| Formula | Space group | Functional | Result | lab value |
|---|---|---|---|---|
| cubic perovskite strontium metasilicate | - | r2SCAN+rVV10 | volume 10 Å³/atom | SrSiO3 (C2/c): volume = 14.92 Å³/atom (293 K, diffraction) |
| Y3InSe6 | Cmc21 | r2SCAN's bands fitted to HSE06's (with spin-orbit coupling) | band gap of the bands used, in HSE06 with spin-orbit coupling 2.28 eV | - |